We ran HSE06 on MgGa2Te4 (I-4) and found that its calculated electronic band gap is 2.0 eV.
When MgSc2F8 (#38) is calculated with HSE06, the calculated electronic band gap is 7.0 eV.
In experiments on Rb2PdC2 (P-3m1), the optical gap is 2.77 eV (at the absorption edge's inflection point, at an unstated temperature, by diffuse reflectance, on a powder). When Rb2PdC2 (#60) is calculated with HSE06, the calculated electronic band gap is 2.6 eV.
Experimentally, LuGa3 (Pm-3m) has a band gap of 0 eV (a metal, no gap). When L12 LuGa3 is calculated with r2SCANh, the calculated electronic band gap is 0.0 eV.